{"compound": "Ti3Pt4", "space_group": "#139", "system": "lattice fixed to that of Ti3Cu4", "method": "PET-OMat-S (machine-learned potential)", "lowest optical phonon at the zone centre (negative if imaginary) [cm⁻¹]": 77.99}
{"compound": "InGa4Sb5", "space_group": "R3m", "method": "PET-OMAD-S (machine-learned potential)", "lowest optical phonon at the zone centre (negative if imaginary) [cm⁻¹]": 27.61}
{"compound": "Gd3AlC", "space_group": "#221", "system": "-3.6% biaxial (001) strain at constant perpendicular cell length", "method": "SevenNet-0 (machine-learned potential)", "lowest optical phonon at the zone centre (negative if imaginary) [cm⁻¹]": 46.98}
{"compound": "ScCu4Al", "space_group": "#216", "method": "DFT (r2SCAN)", "lowest optical phonon at the zone centre (negative if imaginary) [cm⁻¹]": 95.52}
{"compound": "YScAuAg", "space_group": "F-43m", "method": "vdW-DF3-opt1", "lowest optical phonon at the zone centre (negative if imaginary) [cm⁻¹]": 58.83}
{"compound": "ordered Sn0.125Ge0.125Si0.75", "space_group": "#25", "system": "+3% [010]/[001] shear strain", "method": "SevenNet-0 (machine-learned potential)", "lowest optical phonon at the zone centre (negative if imaginary) [cm⁻¹]": 78.67}
{"compound": "RbSc2Cl7", "space_group": "#65", "method": "DFT (PBEsol)", "lowest optical phonon at the zone centre (negative if imaginary) [cm⁻¹]": 42.61, "mean electronic relative permittivity": 3.792, "long-wavelength refractive index (mean over directions)": 1.947}
{"compound": "Ti3Ir2NiInAl2", "space_group": "#38", "method": "SevenNet-l3i5 (machine-learned potential)", "lowest optical phonon at the zone centre (negative if imaginary) [cm⁻¹]": 64.55}
{"compound": "CaZn2P2", "space_group": "#164", "system": "uniaxial strain ε = +3% along [11-20]", "method": "DFT (PBEsol)", "lowest optical phonon at the zone centre (negative if imaginary) [cm⁻¹]": 86.10, "mean lattice thermal conductivity at 300 K [W/(m K)]": 6.139, "lattice thermal conductivity across the c axis at 300 K [W/(m K)]": 6.813, "lattice thermal conductivity along the c axis at 300 K [W/(m K)]": 4.791, "mean lattice thermal conductivity at 300 K with a single isotope of each element [W/(m K)]": 6.328, "lab value": "unstrained CaZn2P2 (P-3m1): thermal conductivity = 3.3 W/(m K) (295 K, experimental lattice thermal conductivity)"}
{"compound": "Ti6O", "space_group": "#162", "system": "+2% axial strain along [11-20] at fixed cross-section", "method": "hybrid DFT (HSE06)", "lowest optical phonon at the zone centre (negative if imaginary) [cm⁻¹]": 171.5}
{"compound": "AlBN2", "space_group": "#115", "system": "+1.5% biaxial (110) strain at constant perpendicular cell length", "method": "DFT (PBEsol)", "lowest optical phonon at the zone centre (negative if imaginary) [cm⁻¹]": 416.1}
{"compound": "Nb3Cu", "space_group": "#223", "method": "DFT (PBEsol)", "lowest optical phonon at the zone centre (negative if imaginary) [cm⁻¹]": 107.0}